Calculated properties

Q: What does DFT (PBEsol) give for WAs<sub>2</sub> (tungsten diarsenide) in C2/m (+2.4% (100) biaxial strain, out-of-plane dimension fixed)?
A: The spectral reflectance at 589 nm is 48.10 %, the refractive index at a wavelength of 589 nm is 4.310, the imaginary refractive index (589 nm) is 2.241, the refractive index at a wavelength of 193 nm is 1.682 and the imaginary refractive index (193 nm) is 2.982.

Q: What does PBEsol+SOC give for Rh (metallic rhodium) in R-3m?
A: The DOS near E<sub>F</sub> (about ±0.2 eV) is 1.535 states/eV per atom.

Task: estimate the HSE06 hybrid DFT result for C2 Hf1 N2 Ti2 Zr1 in C2/m.
Answer: DOS near E<sub>F</sub> (about ±0.4 eV) 0.259 states/eV per atom

Task: estimate the HSE06@PBE result for Sr2BiTaO6 in C2/m (on the lattice of Ba2BiTaO6).
Answer: computed E<sub>g</sub> (direct) 3.814 eV

Task: estimate the DFT (PBEsol) result for the Y-Al compound Y<sub>2</sub>Al<sub>3</sub> in Cmcm (in the Y<sub>2</sub>Ga<sub>3</sub> lattice).
Answer: compression modulus 77 GPa

Q: What does PET-OMAD-S (machine-learned potential) give for wolframite-type zinc tungsten oxide?
A: The volume is 10.9 Å³/atom.
Experiment gives it a volume of 11.07 Å³/atom (293 K, diffraction).

Task: estimate the PET-OMat-S (machine-learned potential) result for Hf2Si5C7 in R3m.
Answer: Voigt–Reuss–Hill shear modulus 68.53 GPa, Young's modulus (Voigt–Reuss–Hill average) 182.0 GPa, elastic stiffness constant C<sub>11</sub> 347.0 GPa, elastic stiffness constant C<sub>12</sub> 90.99 GPa, elastic stiffness constant C<sub>13</sub> 74.85 GPa and elastic stiffness constant C<sub>33</sub> 410.7 GPa

Q: What does r2SCAN+D3(BJ) give for β-tellurium(IV) oxide (uniaxially strained by +1.6% along [001], zero transverse strain)?
A: The computed band gap E<sub>g</sub> is 2.59 eV.
In the lab, unstrained TeO2 (Pbca) shows an optical gap of 3.7 eV (optical absorption).

Q: What does SevenNet-0 (machine-learned potential) give for C3 Hf3 N2 Nb2 in I4/mmm?
A: The formation energy per atom is -1.17 eV atom⁻¹.

Task: estimate the r2SCANh result for the magnesium lead sulfide MgPb<sub>4</sub>S<sub>5</sub> in R-3m.
Answer: computed band gap E<sub>g</sub> 0.94 eV

Task: estimate the DFT (PBEsol) result for FeSi-type cobalt monosilicide.
Answer: volume 10.5 Å³/atom

Q: What does MACE-MPA-0 (machine-learned potential) give for the lithium lutetium niobium oxide LiLu<sub>2</sub>NbO<sub>6</sub> in P2<sub>1</sub>/c?
A: The volume is 12.1 Å³/atom.

Q: What does DFT (PBEsol) give for In3 Lu3 S4 Se2 in P1?
A: The shear sound speed (polycrystalline) is 1.719 km s⁻¹ and the Debye temperature derived from elastic moduli is 195.5 K.

Task: estimate the HSE06 hybrid DFT result for a two-dimensional structure of Bi2 Br1 Cl1 O2 (in-plane ε<sub>xx</sub> = ε<sub>yy</sub> = +2%).
Answer: ionization energy 8.16 eV

Q: What does DFT (PBEsol) give for Al1 As3 N3 Sb5 in P3m1?
A: The formation energy per atom is 0.24 eV atom⁻¹.

Task: estimate the PET-MAD-S 1.6 (machine-learned potential) result for Zr2Sn in P4/nmm.
Answer: compression modulus 96 GPa

Q: What does r2SCAN meta-GGA give for the Sc-Pd-Ga compound Sc<sub>2</sub>Pd<sub>9</sub>Ga in P4/mmm?
A: The formation energy per atom is -0.75 eV atom⁻¹.

Q: What does vdW-DF-C09 give for SiF4 in C2/c (+2% biaxial strain in the (001) plane, other dimensions held)?
A: The CBM effective mass is 0.66 m0.

Q: What does HSE06+D3 give for C<sub>4</sub>H<sub>4</sub>N<sub>6</sub>O<sub>5</sub> in P2<sub>1</sub>/c?
A: The computed E<sub>g</sub> (direct) is 2.622 eV.

Task: estimate the r2SCAN meta-GGA result for Cd1 Cu2 Ge1 Te4 in I-4 (ε<sub>biax</sub> = -4.5% in the (001) plane).
Answer: E(ε) − E(0) 25.46 meV/atom and mean biaxial stress (tension positive) -3.263 GPa

Q: What does HSE06 hybrid DFT give for CsRb3Gd4O8 in R-3m?
A: The elastic stiffness constant C<sub>33</sub> is 140.1 GPa, the elastic stiffness constant C<sub>44</sub> is 26.96 GPa, the maximum local spin moment is 6.945 μB, the Poisson's ratio (Hill) is 0.265, the polycrystalline longitudinal elastic wave velocity v<sub>l</sub> is 4.641 km s⁻¹ and the shear sound speed (polycrystalline) is 2.623 km s⁻¹.

Q: What does r2SCAN meta-GGA give for Al3 N2 P2 Sb1 in P3m1?
A: The volume is 15.7 Å³/atom.

Q: What does r2SCAN meta-GGA give for Bi1 Br1 Ca1 Se2 in C2/m?
A: The CBM effective mass is 0.32 m0.

Task: estimate the DFT-LDA result for the calcium cadmium oxide Ca<sub>2</sub>CdO<sub>3</sub> in Immm.
Answer: formation energy per atom -2.59 eV atom⁻¹

Q: What does OFR2 give for Hf1 Nb2 Ni4 Si8 Ta1 in I4mm (FM ordering) (remark: doubtful: it includes the strain energy of another functional's geometry)?
A: The formation energy per atom is -0.56 eV atom⁻¹.

Q: What does r2SCAN meta-GGA give for As1 P1 Sb2 Si2 Zn2 in P1 (P1 ordered phase, 50% dissimilar pairs)?
A: The hole eff. mass (directional harmonic avg.) is 0.177 m0 and the energy per atom referenced to the C2 atomic arrangement is -2.760 meV/atom.

Q: What does PET-OMat-S (machine-learned potential) give for the Rh-Ni-Ag compound RhNi<sub>3</sub>Ag<sub>4</sub> in R3m?
A: The compression modulus is 135 GPa.

Task: estimate the LAK result for the Fe-Ir-Al compound Fe<sub>2</sub>IrAl<sub>3</sub> in P4/mmm (remark: doubtful: it includes the strain energy of another functional's geometry).
Answer: formation energy per atom -0.32 eV atom⁻¹

Task: estimate the rev-vdW-DF2 result for C<sub>7</sub>H<sub>8</sub>O<sub>2</sub>Te in P-1.
Answer: computed band gap E<sub>g</sub> 2.09 eV

Task: estimate the DFT (PBEsol) result for Ge1 Ni3 Se4 in Pmm2.
Answer: volume 19.4 Å³/atom

Task: estimate the WC result for the Ti-Co-Al compound Ti<sub>2</sub>Co<sub>3</sub>Al in R-3m.
Answer: formation energy per atom -0.43 eV atom⁻¹

Q: What does r2SCAN meta-GGA give for Ge1 In2 S5 in P1?
A: The hole eff. mass (directional harmonic avg.) is 0.867 m0.